Computed values

At the rev-vdW-DF2 level, Nb2Se (P4/nmm) shows a density of states within about 0.2 eV of the Fermi energy of 0.657 states/eV per atom.
According to WC, LaPtGaN (P4/nmm, tetragonal) (+2.4% [100] uniaxial strain) has a density of states within about 0.2 eV of the Fermi energy of 0.341 states/eV per atom.
At the DFT-PBEsol level, Pd₂C (I4/mcm, tetragonal) shows a density of states within about 0.2 eV of the Fermi energy of 0.534 states/eV per atom.
At the DFT-PBEsol level, Ag₄CuIn₃ (P3m1, trigonal) shows a density of states within about 0.2 eV of the Fermi energy of 0.272 states/eV per atom.
According to SCAN, Ti₃Sn (Pm3̄m, cubic) has a density of states within about 0.2 eV of the Fermi energy of 1.255 states/eV per atom and an average Fermi velocity of 2.085 10⁵ m/s.
According to DFT-PBEsol, C15 TaCo₂ (Fd3̄m, cubic) has a density of states within about 0.2 eV of the Fermi energy of 1.410 states/eV per atom, a spin polarization near EF of -16.42 % and a largest local magnetic moment (spin contribution) of 0.292 μ_B.
According to TASK, NbMo₂Ru₃ (P6̄m2, hexagonal) has a density of states within about 0.2 eV of the Fermi energy of 0.898 states/eV per atom.
According to SG4, SnHg2STe2 (P3m1) has a density of states within about 0.2 eV of the Fermi energy of 0.067 states/eV per atom, a GH of 11.82 GPa, a modulus of elasticity (Hill average) of 31.77 GPa, an elastic constant C11 of 66.55 GPa, an elastic constant C12 of 44.18 GPa and an elastic constant C13 of 14.89 GPa.
According to MGGAC, V₃Mo₃RhGa (R3, rhombohedral) has a density of states within about 0.2 eV of the Fermi energy of 1.173 states/eV per atom.
According to DFT (LDA), Ti₄PbC₂Se (P6̄m2, hexagonal) (using the Zr₄PbC₂Se cell parameters) has a density of states within about 0.2 eV of the Fermi energy of 0.575 states/eV per atom.
According to MS2, Fe₃Ge (Fm3̄m, cubic) (+0.5% [111] uniaxial strain) has a density of states within about 0.2 eV of the Fermi energy of 0.856 states/eV per atom, an average Fermi velocity of 3.222 10⁵ m/s, a spin polarization near EF of -30.18 %, a largest local magnetic moment (spin contribution) of 2.413 μ_B, an elastic strain energy of 0.651 meV/atom and an axial stress under uniaxial loading (tensile positive) of 0.602 GPa. In the lab, unstrained Fe3Ge (Pm-3m) shows an ordered moment of 2.2 μB (for Fe, by magnetisation measurements).
According to DFT-PBEsol, In₂BiSe (P4/mmm, tetragonal) has a density of states within about 0.2 eV of the Fermi energy of 0.365 states/eV per atom and an average Fermi velocity of 9.388 10⁵ m/s.